Simulation summary

[r2SCAN] ZnTaF6 [P312] (remark: doubtful: a missing or small moment may come from starting with too little spin, or none): formation energy = -2.92 eV/atom
[rev-vdW-DF2] Mg2Al2S3Te2 [P-3m1]: lowest zone-centre optic mode frequency (negative when imaginary) = 31.90 cm-1
[optB88-vdW] B2 NiAl [Pm-3m], +6.75% shear strain between [001] and [110] (remark: without LO-TO splitting): maximum zone-center phonon frequency (no LO-TO splitting) = 330 cm-1
[HSEsol] V8Rh [I4/mmm], uniaxially strained by +1.2% along [001]: computed energy band gap = 0.00 eV
[MEAM (force field)] YPd [Cmcm], +2.4% strain along the [010] axis, no transverse cell relaxation: lowest zone-centre optic mode frequency (negative when imaginary) = 15.18 cm-1
[RS-DDH] orthorhombic-II HfO2, +2.4% (001) biaxial strain, out-of-plane dimension fixed: computed direct gap E_g,dir = 5.170 eV; vs experiment: unstrained HfO2 (monoclinic, P21/c): smallest direct gap 5.61 eV (powder, 300 K, diffuse reflectance)
[PET-MAD-S 1.6 (machine-learned potential)] Cu3Sn [P6_3/mmc], -1.5% (11-20) biaxial strain (remark: without LO-TO splitting): maximum zone-center phonon frequency (no LO-TO splitting) = 231 cm-1
[HSE06] Cu3In [Pm-3m]: average volume per atom = 14.3 Å^3/atom
[PBEsol+D3(BJ)-ATM] CuPd2Sn [Fm-3m]: formation energy = -0.46 eV/atom
[SCAN+rVV10] CsCu4P3 [R-3m]: average volume per atom = 18.1 Å^3/atom
[PET-MAD-S 1.6 (machine-learned potential)] La2Y4SnSiC2 [I4/mmm]: Θ_D (elastic) = 357.0 K
[DD-RSH-CAM] TlGaF6 [R-3]: computed direct gap E_g,dir = 8.394 eV
[PET-OMAD-S (machine-learned potential)] TiAl5 [R-3c]: formation energy = -0.21 eV/atom
[PBEsol] Sc3Ni2Ga [P4/mmm]: in-plane ρλ product = 9.183 10⁻¹⁶ Ω m², product of resistivity and electron mean free path along the c direction = 13.26 10⁻¹⁶ Ω m², Hill-averaged Poisson ratio = 0.299, polycrystalline longitudinal elastic wave velocity v_l = 5.592 km/s, polycrystalline transverse sound velocity = 2.994 km/s, Θ_D (elastic) = 393.1 K
[PBEsol] A15 Nb3Sn [Pm-3n]: electronic density of states near the Fermi level (within about 0.2 eV) = 1.493 states/eV per atom
[OFR2] ZrSn2S4Se2 [P3m1], external pressure of 4 GPa: computed energy band gap = 0.54 eV
[PET-OMat-S (machine-learned potential)] Ti4NbCo3 [P4/mmm]: elastic modulus C44 = 61.17 GPa, Hill-averaged Poisson ratio = 0.359, polycrystalline longitudinal elastic wave velocity v_l = 5.629 km/s, polycrystalline transverse sound velocity = 2.642 km/s, Θ_D (elastic) = 364.7 K
[HSE06] LuCoPO [P4/nmm], -0.75% (001) biaxial strain: computed energy band gap = 0.00 eV
[HSE06] MgLaScCd [F-43m], -1% uniaxial strain along [100]: lowest zone-centre optic mode frequency (negative when imaginary) = 97.04 cm-1
[PET-OMAD-S (machine-learned potential)] RbKPdH2 [I4mm]: average volume per atom = 21.6 Å^3/atom
[PBEsol] Ba2HfS4 [I4/mmm], -1.5% (001) biaxial strain (remark: doubtful): mean clamped-ion dielectric constant = 7.574, directionally averaged long-wavelength refractive index = 2.752
[LDA] BaMgAg2 [R-3m]: electronic density of states near the Fermi level (within about 0.2 eV) = 0.527 states/eV per atom, mean Fermi speed = 5.888 10⁵ m/s
[r2SCAN] PtNiAl2 [Fm-3m]: electronic density of states near the Fermi level (within about 0.2 eV) = 0.372 states/eV per atom, mean Fermi speed = 8.249 10⁵ m/s, isotropic shear modulus μ (Hill approximation) = 52.62 GPa, E_VRH = 144.8 GPa, elastic modulus C11 = 216.2 GPa, elastic modulus C12 = 182.4 GPa
[PBEsol+U] Sr2Fe3O5 [Cmmm]: computed energy band gap = 0.00 eV
[r2SCAN] RbKAuAs [P21/m], -2.25% biaxial strain in the (010) plane: average volume per atom = 30.6 Å^3/atom
[r2SCAN] In4AlN5 [R3m]: average volume per atom = 14.5 Å^3/atom
[PET-OMAD-S (machine-learned potential)] Cd3ZnSeTe3 [R3m]: average volume per atom = 31.1 Å^3/atom
[PBEsol] Mg2ZrCu [I4/mmm]: average volume per atom = 18.8 Å^3/atom
[PBEsol] HfNb2Rh6Zn3 [Immm]: average volume per atom = 14.6 Å^3/atom
[PET-OMat-S (machine-learned potential)] Ta7Al [Cmmm]: lowest zone-centre optic mode frequency (negative when imaginary) = 74.43 cm-1
[HSE06] orthorhombic CdP2, uniaxially strained by -1.5% along [010]: computed direct gap E_g,dir = 2.481 eV; vs experiment: unstrained CdP2 (P43212): band gap 2.02 eV (single crystal, 293 K)
[AM05] CoIrNi2Cu8 [I4/mmm]: electronic density of states near the Fermi level (within about 0.4 eV) = 0.830 states/eV per atom, highest spin moment of any atom = 1.640 μB